Computed values

| crystal | symmetry | case | method | volume [Å3/atom] | experiment |
|---|---|---|---|---|---|
| cubic CdFe3 | No. 223 | - | DFT (PBEsol) | 13.2 | - |
| AlB2-type yttrium disilicide | - | - | PET-OMAD-S (machine-learned potential) | 18.6 | volume = 17.53 Å³/atom (diffraction) |
| tetragonal CoNb6Rh | No. 115 | SL with (m, n) = (2, 2) | r2SCAN+rVV10 | 16.5 | - |
| orthorhombic LiNaNb2Se6 | No. 38 | - | DFT (PBEsol) | 31.9 | - |